Simulation summary

Compound & Symmetry & System & expt. & Method & Remark & Result \\
\hline
Heusler MnAu₂Al & - & - & - & PBE & - & density of states within about 0.4 eV of the Fermi level 0.401 states/eV per atom; spin polarisation near the Fermi level -26.80 %; largest spin moment on one atom 3.768 μB \\
Pb & - & (0001) film, about 12 Å thick, with Sn for the outermost Pb & - & PBEsol & - & mean distance to the nearest neighbour 3.322 Å; height between the outermost atoms 8.444 Å; distance from a replaced site to the nearest atom of the rest of the film 3.322 Å \\
NbWSe₃Te & P3m1, no. 156 & neutral Te vacancy, 24-atom simulation cell & - & PBE+D3(BJ) & - & mean outward shift of the defect site's first shell of neighbours 0.146 Å; largest shift of a host atom 0.285 Å \\
Ga₂NP & P3m1, no. 156 & - & - & PBEsol & - & density of states within about 0.4 eV of the Fermi level 0.074 states/eV per atom \\
CdZnSe2 & P3m1 & (11-20) surface, 6.2 Å film & bulk CdZnSe2 (alloy, F-43m): band gap = 2.1 eV (experimental value quoted from Adachi's 2009 compilation) & PBE & - & theoretical smallest direct gap 1.975 eV \\
GeSnSSe & R3m, no. 160 & - & - & r2SCAN & doubtful: it relaxed to a cell whose proportions differ from the given one's by over 8% & volume 24.8 Å³ per atom \\
InGaSSe & P6₃mc, no. 186 & 2D sheet, 2 layers thick & - & rev-vdW-DF2 & - & theoretical band gap 1.09 eV \\
L10-ordered MnGa & - & (110) surface, slab thickness = 3.8 Å & - & PBE & - & work function 4.37 eV \\
BaZrAl4Si2Ge2 & P2/m & - & - & PBE & - & mean distance from Ge to its 4 nearest neighbours 2.590 Å; mean distance from Si to its 4 nearest neighbours 2.536 Å \\
Nb-Mo compound Nb₃Mo₄ & C2/m, no. 12 & (001) surface, slab thickness = 7.1 Å & - & PBE & - & surface energy 2.91 J/m² \\
Cd₃SeTe₂ & Imm2, no. 44 & (010) surface, slab thickness = 20.6 Å & - & PBE & - & electron affinity 4.46 eV \\
Sn3GeO4 & P21 & sheet, 1 layer & - & LDA & doubtful & ionization potential 5.33 eV \\